{"formula": "BiSbSe₂Te", "sg": "P2₁/m, monoclinic", "case": "under 1 GPa pressure", "xc": "HSE06+D3(BJ)", "calculated band gap [eV]": 0.62, "expt.": "BiSbSe2Te (alloy, R-3m) at ambient pressure: band gap 0.26 eV (5 K, onset of infrared transmittance)"}
{"formula": "Ba6NaCd2In3", "sg": "Immm", "case": "+2% biaxial strain in the (010) plane", "xc": "r2SCAN+SOC", "calculated band gap [eV]": 0.00}